Computed values

Formula, Space group, experiment, Functional, Remark, E_f [eV/atom]
rhombohedral Ti2GaC, "R3m, no. 160", -, r²SCAN, -, -0.85
orthorhombic MgCu, "Cmcm, no. 63", -, GGA-PBEsol, -, -0.04
hexagonal Mg3Rh2PtIn3, "P-62m, no. 189", -, GGA-PBEsol, -, -0.46
hexagonal YSF, "P6_3mc, no. 186", -, RPA@r²SCAN, -, -3.25
orthorhombic NaGaH4, "Cmcm, no. 63", -, HSE, doubtful: it includes the strain energy of another functional's geometry, -0.13
rhombohedral Sr2AuAs, "R-3m, no. 166", -, rMS-RPBEl, -, -0.90
CuPt2NiAl4, Cmmm, -, HSE, doubtful: it includes the strain energy of another functional's geometry, -0.80
Ag3Au3Zn4, C2/m, -, HSE, -, -0.17
MgO2, Cmcm, MgO2 (Pa-3): formation enthalpy -148.9 kcal/mol (298 K), GGA-PBEsol, -, -1.50
cubic Y2CuAl, "Fm-3m, no. 225", -, PET-OMAD-S (machine-learned potential), -, -0.29
chalcopyrite AgInSe2, I-42d, formation enthalpy -241.8 kJ/mol, SOGGA, -, -0.33
tetragonal NaK2Cl3, "I4/mmm, no. 139", -, HSE, -, -2.01
rhombohedral SrMg2Zn2Ga2, "R-3m, no. 166", -, optB88-vdW, doubtful: it includes the strain energy of another functional's geometry, -0.32
tetragonal Co2MnAl, "P4/mmm, no. 123", "Co2MnAl (alloy, Pm-3m): formation enthalpy -110.4 kJ/mol, or -0.2861 eV/atom (298 K, high-temperature direct synthesis calorimetry)", GGA-PBEsol, -, -0.32
orthorhombic In2Ga2N3As, "Pmm2, no. 25", -, r²SCAN, -, -0.16
cubic VCr3, "Fm-3m, no. 225", -, RPA@r²SCAN, -, -0.04
HgPbSn2Te4, P2/m, -, BEEF-vdW, -, -0.22
CuAu-ordered Ga0.5Al0.5As, "P-4m2, no. 115", -, LDA, -, -0.39
ZrTiO4, I-4m2, ZrTiO4 (Pbcn): formation enthalpy -2024.1 kJ/mol (298 K), RPA@r²SCAN, -, -3.37
tetragonal HfIn2Tl, "I-4m2, no. 119", -, optB88-vdW, -, 0.08
KNaAsH, P3m1, -, GGA-PBEsol, -, -0.33
rhombohedral Na5Ga2, "R-3m, no. 166", -, r²SCAN, -, -0.03
tetragonal Mg3Y2Sc, "P4/mmm, no. 123", -, GGA-PBEsol, -, -0.07
tetragonal CaRhSn3, "I4mm, no. 107", -, LDA, -, -0.52